DFT results

compound & space group & case & theory & remark & result & expt. \\
\hline
L12 Pt3Ga & Pm-3m & - & GGA-PBEsol & without LO-TO splitting & ω$_{max}$(Γ) 198 cm⁻¹ & - \\
CdBe$_2$Se$_2$Te & Cmc2$_1$, no. 36 & - & GGA-PBEsol & without LO-TO splitting & ω$_{max}$(Γ) 508 cm⁻¹ & - \\
TiGeAs & P4/nmm & - & GGA-PBEsol & - & formation energy from the elements -0.63 eV/atom & - \\
Hf4C3N & P4/mmm & - & GGA-PBEsol & - & elastic stiffness constant C$_{33}$ 550.3 GPa; elastic stiffness constant C$_{44}$ 187.8 GPa; ν$_H$ 0.191; isotropic aggregate V$_P$ 6.319 km s⁻¹; polycrystalline shear wave velocity 3.908 km s⁻¹; elastic-constant Debye temperature T$_D$ 559.9 K & - \\
Al$_2$CuTi & P4/mmm, no. 123 & - & GGA-PBEsol & - & lowest q = 0 optical phonon frequency ν$_{opt}$ (minus sign if imaginary) 161.8 cm⁻¹ & - \\
Fe$_3$VZr$_2$ & R$\bar{3}$m, no. 166 & at 12 GPa & GGA-PBEsol & - & total magnetic moment per atom 0.23 μB per atom & - \\
MgCN2 & P63/mmc & - & r²SCAN & without LO-TO splitting & ω$_{max}$(Γ) 2316 cm⁻¹ & - \\
ordered BeS$_{0.5}$Te$_{0.5}$ & I$\bar{4}$2d, no. 122 & +2.4% biaxial strain in the (001) plane & GAM & - & lowest q = 0 optical phonon frequency ν$_{opt}$ (minus sign if imaginary) 121.8 cm⁻¹; direction-averaged optical dielectric constant 6.440; polarization-averaged long-wavelength refractive index 2.538; refractive index difference n$_e$ − n$_o$ -0.032 & - \\
Cu$_2$TlCsBr$_3$Cl & P1, no. 1 & -1.2% biaxial strain in the (001) plane & r2SCAN+D4 & - & direction-averaged optical dielectric constant 3.456; polarization-averaged long-wavelength refractive index 1.859 & - \\
Ba2MgInZn2Ga4 & C222 & - & r2SCAN+rVV10+SOC & - & mean atomic volume 23.3 Å3/atom & - \\
Ti$_3$WC$_4$ & P$\bar{6}$m2, no. 187 & - & BEEF-vdW & - & mean atomic volume 10.8 Å3/atom & - \\
YAgZnAl2 & I4mm & - & r2SCAN+SOC & - & mean atomic volume 19.0 Å3/atom & - \\
wurtzite GaN & P63mc & +2.4% uniaxial strain along [1-100], other dimensions held & GFN1-xTB (tight binding) & - & energy relative to the unstrained structure 3.963 meV per atom; uniaxial stress (+ tensile, − compressive) 4.002 GPa & - \\
ZnCoMn$_2$ & P4mm, no. 99 & -0.75% biaxial strain in the (100) plane & GGA-PBEsol & doubtful & mean atomic volume 11.3 Å3/atom & - \\
NbW4Mo & C2/m & +3% uniaxial strain along [010] & vdW-DF2 & - & DOS near E$_F$ (about ±0.2 eV) 0.438 states/eV per atom; energy relative to the unstrained structure 12.96 meV per atom; uniaxial stress (+ tensile, − compressive) 8.035 GPa & - \\
Bi2OS2 & P4/nmm & - & HSE06+D3 & - & theoretical energy gap 1.23 eV & band gap 0.99 eV (tetragonal layered, CeOBiS2 type, powder, diffuse reflectance) \\
strontium oxide (SrO) & P6$_3$/mmc, no. 194 & started as P63/mmc & GW (G0W0@r2SCAN) & - & theoretical energy gap 4.18 eV & SrO (Fm-3m): band gap 5.8 eV \\
Y$_3$O$_4$Br & P4/mmm, no. 123 & - & r²SCAN & - & hole conductivity effective mass (directional harmonic mean) 1.190 m₀ & - \\
CdCa$_4$As & P4/mmm, no. 123 & - & optB88-vdW & - & mean atomic volume 31.8 Å3/atom & - \\
CsGeSe3 & P-1 & - & GGA-PBEsol & - & static dielectric constant 12.4 & - \\
NiAsSe & Pmn2$_1$, no. 31 & - & r²SCAN & - & DOS near E$_F$ (about ±0.4 eV) 0.495 states/eV per atom; maximum zone-centre vibrational frequency of the computational cell 256.9 cm⁻¹ & - \\
Ta4Ge3P & C2 & - & r2SCAN+SOC & doubtful: the cell and its end members may not have kept one structure & enthalpy of mixing ΔH$_{mix}$ from the I41md end members TaGe and TaP 4.324 meV per atom & - \\
barium disilicide (BaSi$_2$) & P6/mmm, no. 191 & -2% biaxial strain in the (11-20) plane & GGA-PBEsol & - & mean atomic volume 23.7 Å3/atom & unstrained BaSi2 (P6/mmm): volume 26.87 Å³/atom (diffraction) \\
ε-molybdenum trioxide & - & +4.5% biaxial strain in the (001) plane & HSE06+BSE & - & binding energy E$_{bind}$ of the lowest momentum-direct exciton 1.740 eV; excitation energy of the lowest-lying bright excitonic state 3.613 eV; 589 nm refractive index with excitonic contributions included 2.364 & unstrained MoO3 (Pnma): refractive index 2.3 \\
ScY$_3$As$_3$S & Amm2, no. 38 & - & PET-OMAD-S (machine-learned potential) & - & bulk modulus K 88 GPa & - \\
MnCaS$_2$O$_8$ & C2/m, no. 12 & - & SCAN+rVV10 & - & total magnetic moment per atom 0.42 μB per atom & - \\
YHSSe & P2$_1$/m, no. 11 & - & r²SCAN & - & avg. NN distance (S) 1.342 Å & - \\
Pt$_2$YLa & Amm2, no. 38 & +1.6% biaxial strain in the (001) plane & LDA & - & DOS near E$_F$ (about ±0.2 eV) 0.634 states/eV per atom; mean Fermi speed 4.961 10⁵ m/s; energy relative to the unstrained structure 4.756 meV per atom; mean in-plane stress (negative in compression) 2.205 GPa & - \\
15R-silicon carbide & - & - & HSE06 & - & theoretical energy gap 2.86 eV & band gap 3.0 eV (15R, indirect) \\
AlGa$_2$PAs$_2$ & I$\bar{4}$m2, no. 119 & at 0.5 GPa & r²SCAN & - & volume strain ε$_V$ -0.625 % & - \\
ordered PdAl$_{0.5}$In$_{1.5}$ & Pn$\bar{3}$m, no. 224 & - & r²SCAN & - & bulk modulus K 96 GPa & - \\
ReMo$_2$SSe$_5$ & Cm, no. 8 & -1.6% biaxial strain in the (001) plane & LDA & - & theoretical energy gap 0.00 eV & - \\